First-principles data

Formula & Symmetry & Case & Method & Remark & Theoretical Eg (direct) [eV] & expt. \\
\hline
Ca2CuO3 & Immm & - & B3LYP & - & 3.55 & - \\
colquiriite-type LiSrAlF6 & - & - & r2SCANh & - & 9.47 & optical gap = 10.4 eV (optical absorption edge) \\
Fe2BP3O12 & P63/m & on the r2SCAN+U structure & LC-ωPBE & - & 9.66 & - \\
Bi4O3(BO3)2 & P21/c & - & HSEsol & - & 4.01 & band gap = 3.02 eV \\
CsErZnTe3 & Cmcm & geometry from r2SCAN plus rVV10 nonlocal correlation & LC-ωPBE & 4f levels left out & 6.41 & band gap = 2.12 eV (approximate value) \\
t-ZrO2 & - & - & r2SCANh & - & 5.62 & ZrO2 (tetragonal, P42/nmc): smallest direct gap = 5.87 eV (film, nanostructure, 5 nm layers in Al2O3 nanolaminate, Al2O3 absorption subtracted, optical transmission and reflection) \\
Fe2Ge3 & P-4c2 & - & r2SCANh & - & 0.54 & - \\
Ruddlesden-Popper Sr2TiO4 & I4/mmm & - & B3LYP & - & 4.01 & - \\
Bi12GeO20 & I23 & - & DFT-HSE06 & - & 4.03 & - \\
perovskite KMgF3 & - & - & RPBE & - & 7.15 & - \\
γ-CsPbI3 & Pnma & geometry from r2SCAN plus rVV10 nonlocal correlation & GLLB-SC & - & 2.93 & - \\
rock-salt KCl & Fm-3m & - & PBE0 & - & 7.16 & optical gap = 7.8 eV (lowest absorption peak) \\
Ca5(PO4)3F & P63/m & - & B3LYP & - & 7.68 & - \\
BSb & F-43m & - & HSEsol & - & 3.68 & - \\
omeiite (OsAs2) & Pnnm & - & r2SCAN0 & - & 2.44 & - \\
CsAg5Te3 & P42/mnm & geometry from r2SCAN plus rVV10 nonlocal correlation & HLE17 & - & 0.39 & - \\